HSE06 hybrid DFT gives K2ScTe4Y in P2/m a volume per atom of 34.2 Å^3/atom.
GGA-PBEsol predicts that BiCuO2 in C2/m has a volume per atom of 16.8 Å^3/atom.
r2SCAN meta-GGA gives AsGa2In2Sb3 in P3m1 a volume per atom of 30.5 Å^3/atom.
r2SCAN+SOC gives FeSi-type AlPt a volume per atom of 14.5 Å^3/atom.
HISS gives NiPd5 in P4/mmm (remark: doubtful) a volume per atom of 14.6 Å^3/atom.
optB86b-vdW gives B2Pt6Sr in P6/mmm a volume per atom of 16.8 Å^3/atom.
Experimentally, AgAlTe2 (I-42d) has a volume of 29.31 Å³/atom (diffraction). HSE06 hybrid DFT gives AgAlTe2 in P42/m a volume per atom of 38.9 Å^3/atom.
HSE06 hybrid DFT gives Pb3CdSnS5 in R3m (-1% uniaxial strain along [0001]) a volume per atom of 24.7 Å^3/atom.
r2SCAN meta-GGA gives CuNiPt2 in Pmmm a volume per atom of 13.3 Å^3/atom.
Experiment gives MgTe (P63mc) a volume of 33.00 Å³/atom (diffraction). DFT-LDA gives MgTe in F-43m a volume per atom of 32.5 Å^3/atom.
r2SCAN meta-GGA gives BaPdSiGe2 in I4mm (+2% biaxial strain in the (100) plane) a volume per atom of 21.5 Å^3/atom.
r2SCAN meta-GGA predicts that CsFH in C2/m (+1.5% [100] uniaxial strain) has a volume per atom of 23.8 Å^3/atom.
HSE06+D3(BJ) predicts that S5V2 in P21/m has a volume per atom of 19.1 Å^3/atom.
PET-MAD-S 1.6 (machine-learned potential) gives CdLaMg2P3 in P63/mmc a volume per atom of 24.0 Å^3/atom.
r2SCAN+SOC predicts that RhW in Pmma has a volume per atom of 14.6 Å^3/atom.
PET-OMAD-S (machine-learned potential) gives CrMo3 in Pm-3n a volume per atom of 14.5 Å^3/atom.
optB88-vdW gives Al5AsGaP5 in Cm a volume per atom of 21.3 Å^3/atom.
MACE-MPA-0 (machine-learned potential) predicts that AlCuTa in Imma has a volume per atom of 14.4 Å^3/atom.
PET-OMAD-S (machine-learned potential) predicts that TeSe5 in C2 has a volume per atom of 25.3 Å^3/atom.
GGA-PBEsol predicts that CuSe3SrY in Cmcm has a volume per atom of 23.5 Å^3/atom.
HSE06 hybrid DFT gives GaInN2 in R3m a volume per atom of 13.4 Å^3/atom.
GGA-PBEsol predicts that BaF2Sr in R-3m has a volume per atom of 27.7 Å^3/atom.
optB88-vdW gives CdPbAsSb in Cc a volume per atom of 34.8 Å^3/atom.
DFT-LDA predicts that AuCuPdZr in Pmmm has a volume per atom of 15.8 Å^3/atom.